TiZrN2 in R-3m, external pressure of 10 GPa by GGA-PBE -> cell volume per atom 10.5 A^3/atom
mercuric sulfide in P3221 by DFT-LDA (remark: doubtful: it relaxed to a cell whose proportions differ from the given one's by over 8%) -> cell volume per atom 20.2 A^3/atom [measured: volume 23.55 Å³/atom (diffraction)]
TiWZr2Si4 in Pm, uniaxial [100] strain of -0.8% by r²SCAN -> cell volume per atom 15.9 A^3/atom
PbSiC2 in P3m1 by GGA-PBEsol -> cell volume per atom 14.0 A^3/atom
Ni4PtFe in P3m1, (0001) in-plane biaxial strain of +1% by EAM (force field) -> cell volume per atom 11.7 A^3/atom
zinc silicon nitride in P3m1, uniaxial [1-100] strain of -1.6% by PET-OMAD-S (machine-learned potential) -> cell volume per atom 10.4 A^3/atom
CrHfN2 in Pmm2 by GGA-PBE -> cell volume per atom 10.1 A^3/atom
spinel In5AgS8, (001) in-plane biaxial strain of +2% by PW91 -> cell volume per atom 24.3 A^3/atom
epsilon-SnCu3 in Pmmn, (001) in-plane biaxial strain of -1.5% by PET-OMAD-S (machine-learned potential) -> cell volume per atom 13.6 A^3/atom [measured: unstrained SnCu3 (Pmmn): volume 14.05 Å³/atom (diffraction)]
Ti3PbSr2O9 in P4/mmm, external pressure of 4 GPa by GGA-PBE -> cell volume per atom 12.1 A^3/atom
NbFe3Li2O8 in Cc by PBE+U -> cell volume per atom 10.8 A^3/atom
PbSi5N8 in R-3m, (0001) in-plane biaxial strain of +3% by GGA-PBEsol -> cell volume per atom 9.9 A^3/atom
Pb2TiSnO6 in P4mm, +1% uniaxial strain along [001] by GGA-PBEsol -> cell volume per atom 13.1 A^3/atom
B6PN5 in P31m by GGA-PBEsol -> cell volume per atom 6.8 A^3/atom
L21 InAu2Y by DFT-LDA -> cell volume per atom 19.8 A^3/atom [measured: volume 20.58 Å³/atom (diffraction)]
palladium ditelluride in P-3m1, uniaxial [1-100] strain of -2% by GGA-PBEsol -> cell volume per atom 23.8 A^3/atom [measured: unstrained PdTe2 (P-3m1): volume 23.90 Å³/atom (113 K, diffraction)]
α-quartz SiO2 in P3221 by PET-OMat-S+D3(BJ) (machine-learned potential) -> cell volume per atom 12.6 A^3/atom [measured: volume 12.57 Å³/atom (diffraction)]
Fe4GeSi3 in R3 by MACE-MPA-0 (machine-learned potential) -> cell volume per atom 11.2 A^3/atom
HfZrN2 in C2/m, +2.4% biaxial strain in the (010) plane by GGA-PBEsol -> cell volume per atom 11.9 A^3/atom
magnesium orthovanadate in Cmce by PBE+U -> cell volume per atom 11.5 A^3/atom
InGa4P5 in R3m by SCAN -> cell volume per atom 21.2 A^3/atom
W2TaSi6 in C2/m by GGA-PBEsol -> cell volume per atom 13.7 A^3/atom
R-niobia in C2/m, (001) in-plane biaxial strain of +2% by SevenNet-0 (machine-learned potential) -> cell volume per atom 15.1 A^3/atom [measured: unstrained Nb2O5 (C2/m): volume 14.64 Å³/atom (diffraction)]
Pd4GeSi3 in Pm by SevenNet-0 (machine-learned potential) (remark: doubtful: it relaxed to a cell whose proportions differ from the given one's by over 8%) -> cell volume per atom 15.3 A^3/atom